| formula | space group | system | theory | remark | result | lab value |
|---|---|---|---|---|---|---|
| VWSe4 | - | sheet, on the lattice of NbWSe4 | WC | - | electron work function 5.43 eV | - |
| Ga<sub>3</sub>P<sub>2</sub>As | P3m1 | uniaxial strain ∥ [0001]: +2.25% | DFT-LDA | - | computed band-gap energy 1.02 eV | - |
| NiAs-type PtSb | P63/mmc | - | GGA-PBE | - | electronic DOS in a window of about ±0.2 eV centered on the Fermi energy 0.486 states/eV per atom; Fermi velocity averaged over the Fermi surface 7.438 10⁵ m/s | - |
| WMoTe<sub>4</sub> | - | free-standing 2D crystal | HSE | - | computed band-gap energy 1.62 eV | - |
| NiRu | P4/mmm | - | WC | - | lowest zone-center optical phonon frequency (negative if imaginary) 183.1 1/cm | - |
| ScIn4GaN6 | C2/m | -2.4% biaxial strain in the (001) plane, other dimensions held | GGA-PBEsol | - | effective mass of electrons 0.14 m0 | - |
| Ba<sub>2</sub>FeI<sub>6</sub> | Fm-3m | - | DFT-LDA | doubtful | formation enthalpy -1.46 eV atom⁻¹ | - |
| rutile-type zirconium dioxide | - | - | HSE06@PBE | - | computed band-gap energy 5.68 eV | ZrO2 (P21/c): band gap 5.5 eV |